Computed values

Within BEEF-vdW, a Hg_{Cd}[0] center (next to 2 S and 2 Te) in Hg2Cd2STe3 (Pmm2, #25) (32-atom cell, from the pure elements) (remark: doubtful: it includes the strain energy of another functional's geometry) is found to have a defect formation energy of 1.06 eV. An Al_{Sn} center in hafnium zirconium tin selenide Hf2ZrSnSe8 (P3m1, #156) (1 in 4) was studied in r2SCAN+rVV10 (remark: doubtful: it includes the strain energy of another functional's geometry), where its substitution energy equals -0.40 eV. Zn3CdS3Te (Cm, #8) was studied in DSH, where its calculated widest gap near the Fermi level equals 1.564 eV and its calculated gap between filled and empty levels equals 1.564 eV. An Al_{Mg} center (site 3 of 3) in Mg5Pd4Sn intermetallic (P4/mmm, #123) (1 in 20) was studied in DFT-PBEsol, where its density of states within about 0.4 eV of the Fermi level equals 0.325 states/eV per atom. The (110) face of barium silver antimonide BaAg3Sb2 (C2/m, #12) (4.4 Å film) was studied in r2SCAN+SOC, where its electron affinity equals 3.15 eV. A Se_{Sn} center in Sn6SiO8 (I-4m2, #119) (1 in 12) was studied in DFT-PBEsol, where its calculated widest gap near the Fermi level equals 0.975 eV and its calculated gap between filled and empty levels equals 0.975 eV. Within DFT-PBEsol, the (001) surface of Pb5Sn2S7 (P-1) (9.2 Å film) is found to have an ionization energy of 4.65 eV. An As_{Se} center (next to 3 Be and 1 Zn) in beryllium mercury zinc selenide Be2HgZnSe4 (Cm, #8) (12.5% As) was studied in WC, where its calculated widest gap near the Fermi level equals 0.909 eV and its calculated gap between filled and empty levels equals 0.000 eV. AlIn2PSbAs (Pm, #6) was studied in BLYP (remark: doubtful: it includes the strain energy of another functional's geometry), where its energy of mixing from In2AlPAs2 and In2AlPSb2 in the Pm structure equals 3.375 meV/atom. A Bi_{Co} center in L10 PtCo (1 in 16) was studied in DFT-PBEsol, where its density of states within about 0.4 eV of the Fermi level equals 1.124 states/eV per atom, its spin polarisation near the Fermi level equals -60.14 % and its largest spin moment on one atom equals 1.935 μB. Within DFT (r2SCAN), a Zn_{Cd} center (site 2 of 2) in ordered Cd0.75Hg0.25Te (Pmm2, #25) (1 in 12) is found to have a lattice constant a of 4.621 Å, a lattice constant b of 9.237 Å, a lattice constant c of 6.529 Å, a mean distance from the doped site to its 4 nearest neighbours of 2.673 Å and a change in volume per atom of -1.304 %. A W_{Mo} center in TiMoAl4 intermetallic (I-4m2, #119) (1 in 4) was studied in DFT (r2SCAN), where its density of states within about 0.4 eV of the Fermi level equals 0.560 states/eV per atom. Within DFT (r2SCAN), RhPt5 intermetallic (Cmmm, #65) is found to have a volume of 15.0 Å³/atom. The (10-11) face of Ag2Cu2In intermetallic (R-3m, #166) (10.0 Å film) was studied in DFT (r2SCAN), where its mean distance to the nearest neighbour equals 2.599 Å, its distance between the film's outermost nuclei equals 9.061 Å and its shortest distance between two atoms equals 2.387 Å. Ag2Al2S3Te (C2) was studied in mTASK, where its calculated widest gap near the Fermi level equals 3.224 eV and its calculated gap between filled and empty levels equals 3.224 eV. Within r2SCAN+rVV10, an isolated sheet of Mo4S5Se2Te (remark: doubtful) is found to have an electron affinity of 3.89 eV. Within hybrid DFT (HSE06), the (110) surface of Hf2ZrIrN (Cmcm) (6.2 Å film) (remark: doubtful) is found to have a density of states within about 0.2 eV of the Fermi level of 0.294 states/eV per atom. The (101) surface of Zr5Ti4Ir4 (I4/m) (11.9 Å film) was studied in hybrid DFT (HSE06), where its density of states within about 0.2 eV of the Fermi level equals 0.658 states/eV per atom. Al3GaC3 (Pm) was studied in PBEsol+D3(BJ) (remark: doubtful: it includes the strain energy of another functional's geometry), where its energy of formation equals 0.08 eV/atom. Within PET-OMat-S (machine-learned potential), a Zr_{Nb} center in CaNb2Ru3 intermetallic (P4/mmm, #123) (1 in 8) is found to have a substitution energy of -0.71 eV. Within MACE-MPA-0 (machine-learned potential), N substituting for O in Ag5Pb2O6 (P-31m) (1 in 12) is found to have a substitution energy of 3.30 eV. Within hybrid DFT (HSE06), wurtz-kesterite ZnLi2GeSe4 is found to have a calculated widest gap near the Fermi level of 2.892 eV and a calculated gap between filled and empty levels of 2.892 eV. Measurements on ZnLi2GeSe4 (Pc) find a band gap of 2.5 eV (powder, diffuse reflectance). An isolated sheet of silicon monoselenide (SiSe) (Cmc2_1, #36) (1 layer) was studied in DFT (LDA), where its mean electron mass equals 0.61 m_e. MgGaAlS3Se (Cm) was studied in hybrid DFT (HSE06), where its calculated band gap equals 3.33 eV.